Computed values

Calculations on Au1 Mn1 Rh1 Ta1 (I4̄m2) with LDA (remark: doubtful: it includes the strain energy of another functional's geometry) yield an energy of formation of -0.2 eV per atom.

Calculations on L10 AgPd ((1,1) superlattice) with HSE06 yield a density of states within about 0.4 eV of the Fermi level of 0.303 states/eV per atom.

With WC, we obtain for C4 V3 Zr1 (Pm3̄m) (remark: without LO-TO splitting) a top optical phonon of 789 cm⁻¹.

Calculations on F2 Fe2 O1 Pb2 S2 (I4/mmm) (biaxially strained by -1% in the (001) plane) with PBEsol+DMFT yield a calculated band gap of 1.4 eV.

With PBEsol, we obtain for Al1 B1 N2 (P3m1) (external pressure of 2.5 GPa) a lowest optical phonon at the zone centre (negative if imaginary) of 301.4 cm⁻¹, a mean lattice thermal conductivity at 300 K of 38.90 W/(m K), a lattice thermal conductivity across the c axis at 300 K of 33.97 W/(m K), a lattice thermal conductivity along the c axis at 300 K of 48.75 W/(m K) and a mean lattice thermal conductivity at 300 K with a single isotope of each element of 39.30 W/(m K).

With HISS+SOC, we obtain for BaNiZnAs2 (I-4m2) a calculated band gap of 0.0 eV.

With optB86b-vdW, we obtain for Al1 Pd2 Y1 (P6₃/mmc) (external pressure of 3 GPa) a calculated band gap of 0.0 eV.

Calculations on Au2 Mg1 Sn1 Te4 (I4̄) with HSE06 yield a calculated band gap of 0.3 eV.

Calculations on Cd1 S2 Te2 Zn3 (R3m) with B1WC yield a calculated smallest direct gap of 0.654 eV.

Calculations on K1 Sc1 Te2 (R3̄m) with r²SCAN yield a mean electron mass of 0.67 electron masses.

With r²SCAN, we obtain for beta-Al₂TiO₅ (Cmcm) (under biaxial strain of +1.5% in the (100) plane, other dimensions fixed) a lowest optical phonon at the zone centre (negative if imaginary) of 134.0 cm⁻¹, a mean electronic relative permittivity of 3.866 and a long-wavelength refractive index (mean over directions) of 1.966. Experiment gives unstrained Al2TiO5 (Cmcm) a refractive index of 2.06 (at 589 nm, greatest principal value).

With r²SCAN+D3(BJ), we obtain for Sr4MgZnAl2In4 (P1) a density of states within about 0.4 eV of the Fermi level of 0.369 states/eV per atom and an energy of mixing from Sr2MgAlIn2 and Sr2ZnAlIn2 in the Cm structure of 3.367 meV/atom.

Calculations on Ca2BiSb2 (Immm) with BEEF-vdW yield an energy of formation of -0.7 eV per atom.

Calculations on Au1 In3 Sb2 Te2 (P4̄m2) with PBEsol (remark: without LO-TO splitting) yield a top optical phonon of 176 cm⁻¹.

With r²SCAN, we obtain for Ta1 V2 W3 (Amm2) a resistivity at 300 K of 11 μΩ cm.

Calculations on Bi2 Cd1 Eu2 (Cmc2₁) with PET-OMat-S (machine-learned potential) yield a volume of 34 Å³ per atom.

Calculations on HgZn7S6Te2 (P3m1) with EV93 yield a mean electron mass of 0.21 electron masses.

With r²SCAN, we obtain for ScFe4Au (F-43m) (remark: without LO-TO splitting) a top optical phonon of 343 cm⁻¹.

With HSE06, we obtain for Al1 F6 Sb1 (R3̄) (remark: without LO-TO splitting) a top optical phonon of 616 cm⁻¹.

Calculations on Cd1 Cu2 S1 Se3 Sn1 (Cm) with HSE06 yield an energy of formation of -0.5 eV per atom.

Calculations on CsSnH (P21/m) with HISS+SOC yield a mean electron mass of 0.21 electron masses.

With MACE-MPA-0 (machine-learned potential), we obtain for Cu2 Pt1 Ti1 (P4mm) a volume of 14 Å³ per atom.

Calculations on Mg2Pd3Ga (P-3m1) with PBEsol yield a volume of 15 Å³ per atom.

Calculations on Ba1 F6 Sn1 (Fm3̄m) with PET-MAD-S 1.6 (machine-learned potential) yield a lowest optical phonon at the zone centre (negative if imaginary) of 15.52 cm⁻¹.

With MACE-MPA-0 (machine-learned potential), we obtain for Cu1 Zn1 Zr4 (P4/mmm) (with the lattice vectors of Ti₄CuZn) (remark: without LO-TO splitting) a top optical phonon of 300 cm⁻¹.

With r²SCAN, we obtain for VWC (P31m) a resistivity at 300 K of 38 μΩ cm.

Calculations on Ba1 Sb2 Sn1 Zn1 (Cmc2₁) with r²SCAN yield a longest distance from Sn to its first shell of neighbours of 2.991 Å.

With PBEsol, we obtain for CsAlSe3 (Cc) (+1.6% biaxial strain in the (001) plane, other dimensions held) a lowest optical phonon at the zone centre (negative if imaginary) of 19.55 cm⁻¹.

Calculations on Se1 Zn1 (P4₂/mnm) with WC yield a volume of 24 Å³ per atom. Experiment gives Se1 Zn1 (F-43m) a volume of 22.55 Å³/atom (diffraction).

With PBEsol, we obtain for Cd2 Mg1 S2 Te1 (P3m1) (remark: without LO-TO splitting) a top optical phonon of 297 cm⁻¹.

With r²SCAN, we obtain for CsAuAlF6 (C2) a density of 4.588 g/cm³, a mean distance to the nearest neighbour of 1.975 Å, a lattice constant a of 5.767 Å, a lattice constant c of 6.252 Å and a β of the conventional cell of 91.50 °.

With PET-MAD-S 1.6 (machine-learned potential), we obtain for Al3 Ni2 (Immm) (biaxially strained by +2% in the (100) plane) an energy relative to the unstrained cell of 7.613 meV/atom and a mean in-plane stress, positive in tension of 4.441 GPa.